Simulation summary

- rhombohedral V₆Pt₇ (space group R-3m): PET-OMat-S (machine-learned potential) (remark: without LO-TO splitting) top zone-centre optical mode 311 cm⁻¹
- triclinic Sc₂Al₃SiGe (space group P1): DFT-r2SCAN near-Fermi-level density of states (DOS, window half-width ≈ 0.4 eV) 0.288 states/eV per atom
- orthorhombic Ba₂ZnS₃ (space group Pnma), biaxial ε∥ = +0.8%, (001) plane: DFT-HSE06 me* 0.55 m₀
- rhombohedral KAg₂BiCl₆ (space group R-3): DFT-r2SCAN heat of formation -1.2 eV per atom
- orthorhombic Cu₂Se₃ (space group Immm): HSE03+SOC calculated E_gap 0.0 eV
- Hf3Zr2Se7Te3 (space group P3m1): HSE06+D3(BJ) calculated E_gap 0.0 eV
- K2CdSnI6 (space group R3), -1% biaxial strain in the (0001) plane: DFT-PBEsol hole effective mass (harmonic mean over directions) 0.631 m₀, strain energy per atom 0.732 meV per atom, half-trace of the in-plane stress tensor (compression negative) -0.265 GPa
- monoclinic VSn₂S₄Se₂ (space group Cm), collinear AFM, moments changing sign from one (010) plane to the next: HSE06+D3(BJ) net magnetization 0.0 μB/atom
- tetragonal CsRbV₂F₈ (space group P4/nmm): PBE+U heat of formation -3.2 eV per atom
- hexagonal In₅C₃P (space group P6₃mc): DFT (LDA) near-Fermi-level density of states (DOS, window half-width ≈ 0.4 eV) 0.104 states/eV per atom
- triclinic C₂₂H₁₀Cl₄N₂ (space group P-1): HSE06+D3 mean atomic volume 13 Å³/atom [observed: volume 12.57 Å³/atom (174 K, diffraction)]
- Cu2GaMnSe4 (space group I-42m): DFT-HSE06 highest spin magnetic moment among all atomic sites 4.301 Bohr magnetons